Computed values

We ran PBEsol+DMFT at 600 K on Zn$_3$Fe$_3$O$_8$ in C2/m, no. 12 (double counting: following, kelvin: 600) and found that its magnetic-ion contribution to the states at the poorer edge of that gap is 9 %. We ran DFT (r2SCAN) on EuCu$_2$Ge$_2$ in I4/mmm, no. 139 and found that its mass per unit volume is 7.98 g/cm³, its formation energy ΔE$_{cp}$ relative to the most competing phases is -57 meV atom⁻¹, its crystal binding energy relative to isolated atoms is 4.03 eV atom⁻¹ and its total DOS at the Fermi energy is 0.50 per eV per atom. We ran DD-r²SCANH with spin-orbit coupling on BaAlF5 in P212121 and found that its calculated VBM–CBM gap is 13.54 eV. When CeThO4 in P4/mmm is calculated with DFT (r2SCAN), the mass per unit volume is 8.60 g/cm³ and the crystal binding energy relative to isolated atoms is 7.49 eV atom⁻¹. When LiFeF$_6$ in R$\bar{3}$, no. 148 (element: Fe) is calculated with PBEsol+U+V (U and V by linear response), the largest magnetic moment on any atom calculated with PBEsol+U+V is 2.40 μ_B. We ran hybrid DFT (HSE06) on K$_2$NaInF$_6$ in Fm$\bar{3}$m, no. 225 and found that its calculated VBM–CBM gap is 7.65 eV. When AgScP$_2$S$_6$ in P$\bar{3}$1c, no. 163 is calculated with DFT (r2SCAN), the mass per unit volume is 3.01 g/cm³, the formation energy ΔE$_{cp}$ relative to the most competing phases is -37 meV atom⁻¹ and the crystal binding energy relative to isolated atoms is 3.93 eV atom⁻¹. When LiMnFeF6 in P321 is calculated with r²SCAN+U, the mass per unit volume is 3.72 g/cm³ and the formation energy ΔE$_{cp}$ relative to the most competing phases is 12 meV atom⁻¹. When LiEuH3 in Pm-3m is calculated with hybrid DFT (HSE06), the ΔE$_f$ is -0.57 eV atom⁻¹. We ran DFT (r2SCAN) on CsNaTa$_2$O$_6$ in Fm$\bar{3}$m, no. 225 and found that its mean atomic volume is 13.1 Å^3/atom. We ran r²SCAN+U+rVV10 on Fe3(H2PO4)(PO4)(OH)5·H2O in Cm and found that its maximum atomic magnetic moment μ$_{max}$ is 4.04 μ_B, its net magnetization is 0.00 T and its energy change from FM to the most stable non-FM ordering is -97.8 meV per magnetic atom. We ran DD-RSH-CAM with spin-orbit coupling on PbHf2O5 in C2/m and found that its calculated VBM–CBM gap is 4.11 eV. We ran DFT (PBE) on Li$_2$CrO$_4$ (lithium chromate) in R3, no. 146 and found that its mean atomic volume is 16.7 Å^3/atom. Measurements on Li2CrO4 (R-3) find a volume of 12.68 Å³/atom (diffraction). We ran r²SCAN+rVV10 on KAlS$_2$ in I$\bar{4}$, no. 82 and found that its mass per unit volume is 2.22 g/cm³ and its crystal binding energy relative to isolated atoms is 4.14 eV atom⁻¹. We ran DFT (PBE) on LiFe$_2$F$_6$ in C2/m, no. 12 and found that its maximum atomic magnetic moment μ$_{max}$ is 3.65 μ_B, its net magnetization is 0.00 T and its energy change from FM to the most stable non-FM ordering is -7 meV per magnetic atom. We ran DFT (r2SCAN) on HfTiGe in I4/mmm and found that its ΔE$_f$ is -0.75 eV atom⁻¹. When Na$_5$LiO$_3$ in C2/m, no. 12 is calculated with DFT (PBE), the calculated lowest direct bandgap is 1.97 eV. When orthorhombic LuAP is calculated with r²SCAN+D3, the mean atomic volume is 9.8 Å^3/atom. We ran a test of r²SCAN+U+rVV10's magnetic order (no splitting calculated) on CsCoBr$_3$ in P6$_3$/mmc, no. 194 and found that its average altermagnetic splitting ⟨ΔE⟩ from HSE06 is 0.000 eV. We ran r²SCAN+D4 on ZrSiO$_4$ (zirconium silicate) in I4$_1$/amd, no. 141 and found that its mean atomic volume is 10.9 Å^3/atom. In the lab, it shows a volume of 10.94 Å³/atom (diffraction). We ran HSEsol on BaZnOTe in P2$_1$/m, no. 11 and found that its ΔE$_f$ is -1.77 eV atom⁻¹. When Cs$_2$TlBiBr$_6$ in C2/m, no. 12 is calculated with DFT (r2SCAN), the mean atomic volume is 41.8 Å^3/atom. When CsNiO$_2$ in C2/m, no. 12 is calculated with DFT (r2SCAN), the mean atomic volume is 21.8 Å^3/atom. When ScCrO$_3$ (scandium chromite) in R3c, no. 161 is calculated with r²SCAN+rVV10, the maximum atomic magnetic moment μ$_{max}$ is 2.33 μ_B, the net magnetization is 0.00 T and the energy change from FM to the most stable non-FM ordering is -13 meV per magnetic atom. In experiments on ScCrO3 (Pnma), the ordered moment is 2.7 μB (for Cr, at 1.5 K, by neutron diffraction, on a powder). When Rb$_2$ZrF$_6$ (rubidium hexafluorozirconate) in P$\bar{3}$m1, no. 164 is calculated with r²SCAN+rVV10, the compression modulus is 32 GPa. When Sr2HgP2 in I4/mmm is calculated with r²SCAN+rVV10, the net magnetic moment μ is 0.00 μ_B/atom. We ran r²SCAN+rVV10 on LiDyTe$_2$ in P2/m, no. 10 and found that its ΔE$_f$ is -1.50 eV atom⁻¹. When ZrPCl in P63mc is calculated with DFT (PBE), the net magnetic moment μ is 0.00 μ_B/atom. We ran DFT (r2SCAN) on KReO$_4$ (potassium perrhenate) in I4$_1$/amd, no. 141 and found that its mean atomic volume is 19.3 Å^3/atom. In experiments on KReO4 (I41), the volume is 16.84 Å³/atom (diffraction). When AgScSe$_2$ in C2, no. 5 is calculated with r²SCAN+rVV10, the net magnetic moment μ is 0.00 μ_B/atom. We ran vdW-DF3-opt2 on BiAlO$_3$ in Cm, no. 8 and found that its ΔE$_f$ is -2.29 eV atom⁻¹. We ran DFT (r2SCAN) on P₂Pd₂Sm in I4/mmm, No. 139 and found that its mass per unit volume is 8.39 g/cm³, its formation energy ΔE$_{cp}$ relative to the most competing phases is 28 meV atom⁻¹ and its total DOS at the Fermi energy is 0.25 per eV per atom.